SG4 gives CaYPd2 (space group P4/mmm) a volume of 21.2 Å³/atom. PET-MAD-S 1.6 (machine-learned potential) gives orthorhombic MgB2C2 (space group Pnnm) (at a pressure of 20 GPa) a mean lattice thermal conductivity at 300 K of 69.89 W/(m K) and a mean lattice thermal conductivity at 300 K with a single isotope of each element of 80.07 W/(m K). r²SCAN gives monoclinic aluminum orthoniobate ((001) in-plane biaxial strain of -2%) a volume of 11.4 Å³/atom. SevenNet-0 (machine-learned potential) predicts that RuPt (space group P4/mmm) has a volume of 14.8 Å³/atom. LMBJ predicts that monoclinic Au2CaSnSe2Te2 (space group C2) has a hole mass (harmonic mean over directions) of 0.849 m_e. GGA-PBEsol predicts that orthorhombic Hf5VPd4 (space group Cmmm) has a formation energy of -0.43 eV/atom. rSCAN gives rhombohedral CuTaN2 (copper tantalum nitride) (space group R-3m) a volume of 10.7 Å³/atom. Measurements on CuTaN2 (R-3m) find a volume of 12.38 Å³/atom (293 K, diffraction). HISS predicts that MnFeIn2 (space group P4/mmm) (remark: doubtful: it relaxed to a cell whose proportions differ from the given one's by over 8%) has a volume of 18.8 Å³/atom. HSE gives orthorhombic Ca2Nb2O7 (calcium pyroniobate) (space group Cmc21) a density of 4.388 g/cm³, a mean distance to the nearest neighbour of 1.971 Å, a lattice constant a of 3.866 Å, a lattice constant b of 26.48 Å, a lattice constant c of 5.590 Å and a mean distance from the Ca site to its first shell of neighbours of 2.656 Å. Experimentally, Ca2Nb2O7 (phase not stated) has a density of 4.496 g/cm³ (from XRD lattice parameters). r²SCAN predicts that tetragonal Pd2AgCu3 (space group P4/mmm) has a resistivity times mean free path, ρλ (along c) of 14.04 10⁻¹⁶ Ω m². GGA-PBEsol gives tetragonal ordered In0.4Al0.6N (space group I-4m2) a formation energy of -0.81 eV/atom. GGA-PBEsol predicts that Mg2HgPb (space group Fm-3m) has a formation energy of -0.19 eV/atom.